formula & space group & functional & mean atomic volume [Å3/atom] & observed \\
\hline
F1 La1 O3 Se1 & P$\bar{1}$ & r²SCAN & 19.2 & - \\
Sr2Zn3Ga4Al & P-4m2 & r²SCAN & 20.3 & - \\
SrBiIn2O6 & R3 & r²SCAN & 14.3 & - \\
L12 Sc$_3$In & - & r²SCAN & 23.2 & Sc3In (P63/mmc): volume 23.13 Å³/atom (diffraction) \\
Au1 Sn2 & I4/mcm & r²SCAN & 23.9 & Au1 Sn2 (Pbca): volume 23.88 Å³/atom (diffraction) \\
Nb2Au & Fmmm & r²SCAN & 17.6 & - \\
Ca2 La3 Pd4 & P2$_1$/c & r²SCAN & 26.4 & - \\
Ag6 Cd1 F12 & R$\bar{3}$ & r²SCAN & 14.9 & - \\
TlCr(PO4)2 & R-3 & r2SCAN+U & 12.3 & - \\
Bi1 Cd1 Pu1 Sb1 & Pmmm & r2SCAN+rVV10 & 25.9 & - \\
Ca1 Cs4 O12 U3 & Im$\bar{3}$m & r²SCAN & 17.2 & - \\
Br4 Co1 K2 & P2$_1$/m & r2SCAN+U+rVV10 & 32.0 & - \\
La2 Lu1 O7 Sb1 & Imma & r²SCAN & 14.4 & - \\
Nb1 Ru1 Ti4 & C2/m & r²SCAN & 16.3 & - \\
C1 Hf3 Si1 & Cmcm & r²SCAN & 16.4 & - \\
Pd14CuAl & Amm2 & r²SCAN & 14.7 & - \\
Co1 Ga1 La1 & Pnma & r²SCAN & 20.1 & - \\
Ga1 Ni4 Sn3 Y2 & P$\bar{4}$m2 & r²SCAN & 18.3 & - \\
CsSrH2F & P4/mmm & r²SCAN & 22.4 & - \\
Ba1 Os2 Si2 & Fddd & r²SCAN & 20.5 & - \\
Cs3 O6 Pu1 Tl2 & C2/m & r²SCAN & 22.1 & - \\
La5Rh2Ag & I4/mcm & r²SCAN & 28.6 & - \\
Al1 Ca2 Ir2 & Immm & r²SCAN & 20.4 & - \\
Ba8 Fe3 N8 & C2/m & r²SCAN & 22.2 & - \\